First-principles data

rVV10 run on Te2Se (P63mc), sheet, 1 layer finished: m_h* (harmonic average over directions) = 0.793 m_0
r²SCAN run on CdHg4Zn3S8 (P3m1), Mg substituting for Zn (site 3 of 3), 1 in 9 finished: substitution energy E_sub = -1.51 eV
LDA run on tetragonal InNiY2 (110) (P4/mmm), 4.8 Å thick finished: density of states within about 0.2 eV of the Fermi energy = 0.863 states/eV per atom
BEEF-vdW run on Ir5Mn, (010)-oriented film, thickness ~11 Å, Pt replacing the outermost Ir atoms finished: magnetic moment = 0.53 Bohr magnetons per atom
r²SCAN run on Heusler Co2MnGa (Fm-3m), Sb substituting for Mn, 1 in 8 finished: substitution energy E_sub = 1.19 eV
r²SCAN run on orthorhombic Pd5Mo (010) (Cmmm), 17.4 Å thick finished: γ_surf = 1.52 J m-2
GGA-PBEsol run on monoclinic Zr2Hf2MgSr3Sb8 (C2/m) finished: heat of formation = -0.67 eV per atom
HSE run on pyrite IrO2, fluorine atom occupying an oxygen lattice site, substitution level 1/16 finished: density of states within about 0.4 eV of the Fermi energy = 0.470 states/eV per atom
r²SCAN run on orthorhombic CuLaGe2 (Cmcm) finished: length of lattice vector a = 4.394 Å, b-axis lattice constant = 17.26 Å, unit cell dimension c = 4.231 Å, ρ = 7.197 g/cm3, nearest-neighbor distance averaged over all atoms = 2.623 Å, minimum interatomic distance = 2.393 Å
r²SCAN run on triclinic Ga2NP (P1), sulfur atom occupying a phosphorus lattice site (site 2 of 2), substitution level 1/8 finished: substitution energy E_sub = 0.13 eV
GGA-PBEsol run on tetragonal AgAuMn (100) (I4mm), 8.3 Å thick finished: density of states within about 0.2 eV of the Fermi energy = 0.459 states/eV per atom, spin polarisation of the electronic states near the Fermi level = -34.17 %, max. atomic spin moment m_s = 4.185 μB
GGA-PBEsol run on orthorhombic NiCrGe (Cmcm), neutral oxygen at an interstitial site, supercell size: 24 atoms, reference: pure elements finished: E_f = 0.18 eV
GGA-PBEsol run on tetragonal ZnNiCu2Te4 (I-42m), selenium atom occupying a tellurium lattice site, substitution level 1/16 finished: substitution energy E_sub = -0.31 eV
HSE run on tetragonal Ga2Au2Y (100) (P4/nmm), 4.3 Å thick (remark: doubtful: it includes the strain energy of another functional's geometry) finished: γ_surf = 1.05 J m-2
WC run on orthorhombic In3Ti5 (Cmmm), tin atom occupying an indium lattice site (next to 4 In and 8 Ti), substitution level 1/12 finished: density of states within about 0.4 eV of the Fermi energy = 1.250 states/eV per atom
TM run on UTcC2 (Pnma) finished: density of states within about 0.4 eV of the Fermi energy = 1.221 states/eV per atom
LDA run on orthorhombic ordered Mg0.5Zn0.5O (Pmm2), silver atom occupying a zinc lattice site (site 2 of 3), substitution level 1/8 finished: computed widest band gap in the vicinity of the Fermi level = 1.145 eV, computed HOMO-LUMO gap = 0.000 eV [experiment: Mg0.5Zn0.5O (alloy): band gap = 4.5 eV (film)]
HSE12s run on Ca2YGa6 (P6/mmm), (10-10) surface, 19.0 Å film (remark: doubtful: it includes the strain energy of another functional's geometry) finished: γ_surf = 0.96 J m-2
r²SCAN run on orthorhombic Ga3Ir3TiHf2Ca3 (Imm2) finished: heat of formation = -0.51 eV per atom
MS-PBEl run on L12 AlPt3, titanium atom occupying a platinum lattice site, Ti doping level: 4.17% finished: density of states within about 0.4 eV of the Fermi energy = 0.417 states/eV per atom
rev-vdW-DF2 run on LaCuIrGe2 (I-4m2), (100) surface, 6.3 Å film finished: vacuum work function = 3.75 eV
HISS run on triclinic Sn6Au5PtSb6 (P1), dopants on mutually distant sites (remark: doubtful: it includes the strain energy of another functional's geometry) finished: energy of the pair relative to the two isolated defects = -0.025 eV
GGA-PBEsol run on shcherbinaite (V2O5), scandium atom occupying a vanadium lattice site, substitution level 1/8 (remark: doubtful: it relaxed to a cell whose proportions differ from the given one's by over 8%) finished: net spin magnetisation per cell = 1.875 μB, max. atomic spin moment m_s = 1.137 μB
r²SCAN run on monoclinic Ge4Bi3InTe10 (Pm), neutral germanium-site vacancy (site 3 of 4), supercell size: 36 atoms (remark: doubtful: the average over energy may be far from the value at the Fermi level itself, and can even change the other way) finished: density of states within about 0.4 eV of the Fermi energy = 0.270 states/eV per atom
HSE run on RhCu4Zn5 (P4/mmm), (110) surface, 4.2 Å film (remark: doubtful) finished: density of states within about 0.2 eV of the Fermi energy = 0.344 states/eV per atom
GGA-PBEsol run on triclinic NiAsO2 (P1) (remark: not the ground state; doubtful: the moment doesn't fit the electron count, so bands are partly filled on this k-mesh) finished: density of states within about 0.4 eV of the Fermi energy = 0.391 states/eV per atom, spin polarisation of the electronic states near the Fermi level = -19.07 %, max. atomic spin moment m_s = 0.792 μB
B1WC run on monoclinic VLaO4, titanium atom occupying a lanthanum lattice site, substitution level 1/4 finished: computed widest band gap in the vicinity of the Fermi level = 3.046 eV, computed HOMO-LUMO gap = 1.115 eV, net spin magnetisation per cell = 1 μB, max. atomic spin moment m_s = 0.676 μB [experiment: VLaO4 (P21/c): optical gap = 3.4 eV (roughly, from a Tauc plot that assumes an indirect gap, at room temperature, by diffuse reflectance, on a polycrystal)]
GGA-PBEsol run on tetragonal NiPtFe2N (P4/mmm), cobalt atom occupying a nickel lattice site, substitution level 1/6 finished: substitution energy E_sub = -0.05 eV
GGA-PBEsol run on tetragonal Ga4Rh5Fe (P4/mmm) (remark: without LO-TO splitting) finished: top zone-centre optical mode = 250 1/cm
r²SCAN run on tetragonal RhLa4 (I41/amd), neutral lanthanum-on-rhodium antisite, supercell size: 30 atoms finished: density of states within about 0.4 eV of the Fermi energy = 1.162 states/eV per atom
vdW-DF-C09 run on CrAg3S4 (I-42m), As substituting for S, 1 in 16 finished: density of states within about 0.4 eV of the Fermi energy = 0.376 states/eV per atom, spin polarisation of the electronic states near the Fermi level = 48.57 %, net spin magnetisation per cell = 3.183 μB, max. atomic spin moment m_s = 1.275 μB
PET-OMAD-S (machine-learned potential) run on monoclinic In2Mg (010) (Cm), 10.0 Å thick finished: γ_surf = 0.55 J m-2